First-principles data

- Mn$_2$F$_5$ in Pc: r²SCAN+U E$_{form}$ -2.8 eV/atom
- TaPaRb$_2$Se$_6$ in P6$_3$mc: DFT-r2SCAN volume per atom 32 Å³/atom
- LiY4MgCo4 in P4/mbm: DFT-r2SCAN magnetic moment 0.0 μ_B/atom
- Bi2MgSe2S2 in R-3m: HSE06+D3 theoretical lowest direct bandgap 1.18 eV, crystallographic density D$_x$ 6.65 g/cm^3
- SbBr$_4$Cl in C2/m: r²SCAN+D4 E$_{form}$ -0.5 eV/atom
- BeLiN in Pnma: DFT-HSE06 theoretical bandgap 2.9 eV
- TaScC$_2$ in I4$_1$/amd: DFT-PBE volume per atom 12 Å³/atom
- SnErLi in P6$_3$mc: DFT-PBE crystallographic density D$_x$ 7.13 g/cm^3, signed distance to the hull of all other phases (positive above) -62 meV/atom, total density of states (TDOS) at E$_F$ 0.23 per eV per atom
- NbBa$_2$TlO$_6$ in C2/m: DFT-r2SCAN r2SCAN electronic dielectric constant 5.12
- WO$_2$ (tungsten dioxide) in P2$_1$: DFT-r2SCAN volume per atom 11 Å³/atom [observed: WO2 (P21/c): volume = 11.09 Å³/atom (diffraction)]
- Pt2Ge in Fm-3m: DFT-PBE volume per atom 17 Å³/atom
- M'-LuTaO4 in P2/c: DFT-PBEsol crystallographic density D$_x$ 9.90 g/cm^3 [observed: LuTaO4 (phase not stated): density = 9.75 g/cm³]
- Sc$_3$GeC in Pm$\bar{3}$m: DFT-r2SCAN volume per atom 17 Å³/atom
- CsSbTeO$_6$ in Imma: DFT-r2SCAN volume per atom 15 Å³/atom
- Mo$_2$KBr$_7$ in Fmm2: DFT-HSE06 theoretical bandgap 2.5 eV
- FeV$_2$Si in Ama2: DFT-r2SCAN crystallographic density D$_x$ 6.40 g/cm^3, total density of states (TDOS) at E$_F$ 0.72 per eV per atom
- BeRb$_2$O$_2$ in Ibam: DFT-r2SCAN E$_{form}$ -1.9 eV/atom
- KMnF$_4$ (potassium tetrafluoromanganate(III)) in Cmc2$_1$, element: K: r²SCAN+U E$_{hull}$ after complete K extraction 7 meV/atom
- GaPd$_2$Dy in Pnma: DFT-PBE E$_{form}$ -0.9 eV/atom
- HgSO$_4$ (mercuric sulfate) in C2/c: r²SCANh theoretical lowest direct bandgap 3.86 eV, crystallographic density D$_x$ 5.45 g/cm^3, signed distance to the hull of all other phases (positive above) 46 meV/atom [observed: HgSO4 (orthorhombic, Pmn21): density = 6.47 g/cm³ (298 K)]
- KBrF$_2$ in P4/mmm: DFT-r2SCAN crystallographic density D$_x$ 3.07 g/cm^3, signed distance to the hull of all other phases (positive above) 59 meV/atom, E$_{coh}$ per atom 2.80 eV/atom
- RhPS in P213: r²SCAN+rVV10 crystallographic density D$_x$ 6.11 g/cm^3, signed distance to the hull of all other phases (positive above) 16 meV/atom, E$_{coh}$ per atom 5.02 eV/atom [observed: RhPS (pyrite type): density = 6.14 g/cm³ (298 K, X-ray density)]
- OsAsPo in P2$_1$/c: DFT-r2SCAN crystallographic density D$_x$ 12.25 g/cm^3, signed distance to the hull of all other phases (positive above) 70 meV/atom, E$_{coh}$ per atom 4.47 eV/atom
- VFeCuS$_4$ in P$\bar{4}$2c: DFT-r2SCAN crystallographic density D$_x$ 3.16 g/cm^3, E$_{coh}$ per atom 4.28 eV/atom